Computed values

| compound | space group | functional | computed band gap [eV] | measured |
|---|---|---|---|---|
| trigonal As<sub>2</sub>Mg<sub>2</sub>Zn | P3m1 | HSE06 hybrid DFT | 1.15 | - |
| monoclinic Ca<sub>3</sub>I<sub>8</sub>K<sub>2</sub> | C2/m | GW (G0W0@r2SCAN) | 6.45 | - |
| tetragonal CaGa<sub>2</sub>GeN<sub>4</sub> | I-42m | G0W0 with spin-orbit coupling | 3.00 | - |
| orthorhombic ordered In<sub>0.2</sub>Al<sub>0.8</sub>Sb | Imm2 | HSE06 hybrid DFT | 1.60 | - |
| tetragonal Nb<sub>2</sub>NiO<sub>6</sub> | P4<sub>2</sub>/mnm | HSE06 hybrid DFT | 3.59 | Nb2NiO6 (columbite-type orthorhombic, Pbcn): band gap 2.2 eV |
| YBi(BO3)2 | R-3 | HSE06 hybrid DFT | 5.16 | - |
| trigonal MgS<sub>14</sub>Sc<sub>6</sub>Si<sub>2</sub> | P3 | HSE06 hybrid DFT | 2.84 | - |
| rhombohedral ordered PbTe<sub>0.5</sub>Se<sub>0.5</sub> | R-3m | r2SCAN meta-GGA | 0.88 | PbTe0.5Se0.5 (alloy, Fm-3m): band gap 0.3 eV (300 K, optical gap) |
| monoclinic Cd<sub>3</sub>Mg<sub>2</sub>S<sub>4</sub>Te | Cm | HSE06 hybrid DFT | 1.81 | - |
| rhombohedral Fe<sub>3</sub>GaLi<sub>4</sub>O<sub>8</sub> | R-3m | r2SCANh | 2.21 | - |
| cubic Lu<sub>2</sub>Mn<sub>2</sub>O<sub>7</sub> | Fd-3m | HSE06 hybrid DFT | 2.79 | - |
| orthorhombic Cs<sub>2</sub>Mg<sub>3</sub>Te<sub>4</sub> | Ibam | HSE06 hybrid DFT | 3.40 | - |
| SnPO3F | P21/c | G0W0 with spin-orbit coupling | 6.05 | - |
| tetragonal AgFSSr | P4/nmm | HSE06 hybrid DFT | 2.32 | - |
| Na3Mg2SbS6 | C2/m | HSE06 hybrid DFT | 2.01 | - |
| Mg3MoN4 | I-42m | HSE06 hybrid DFT | 3.66 | - |
| orthorhombic ordered Ba<sub>0.75</sub>Sr<sub>0.25</sub>O | Amm2 | HSE06 hybrid DFT | 3.52 | - |
| tetragonal AgAlCd<sub>2</sub>Te<sub>4</sub> | I-42m | r2SCAN meta-GGA | 1.39 | - |
| Na6TeO6 | P21/c | HSE06 hybrid DFT | 3.81 | - |
| tetragonal AsCaNi<sub>2</sub>Si | I4mm | r2SCAN meta-GGA | 0.00 | - |
| Cu5O2(AsO4)2 | P-1 | r2SCAN meta-GGA | 0.75 | - |
| Mg3Al2Se6 | R3 | HSE06 hybrid DFT | 3.12 | - |
| monoclinic S<sub>4</sub>Sn<sub>3</sub> | C2/m | HSE06 hybrid DFT | 0.74 | - |
| Cd3AsI3 | Pnma | HSE06 hybrid DFT | 1.92 | - |
| monoclinic N<sub>3</sub>PSi | P2<sub>1</sub> | HSE06 hybrid DFT | 5.85 | - |
| tetragonal Ag<sub>2</sub>BeGeSe<sub>4</sub> | I-4 | r2SCAN meta-GGA | 1.13 | - |
| tetragonal CuInMg<sub>2</sub>S<sub>4</sub> | I-42m | HSE06 hybrid DFT | 2.41 | - |
| tetragonal Ir<sub>2</sub>PY | I4<sub>1</sub>/amd | r2SCAN meta-GGA | 0.00 | - |
| orthorhombic Ca<sub>2</sub>MnPt<sub>2</sub> | Immm | r2SCAN meta-GGA | 0.00 | - |
| B2 CuZn | - | r2SCAN meta-GGA | 0.00 | band gap 0 eV (metallic, no gap) |
| MgBeSe2 | Pna21 | r2SCAN meta-GGA | 3.83 | - |
| monoclinic AlRh<sub>2</sub>Sr<sub>2</sub> | C2/c | HSE06 hybrid DFT | 0.00 | - |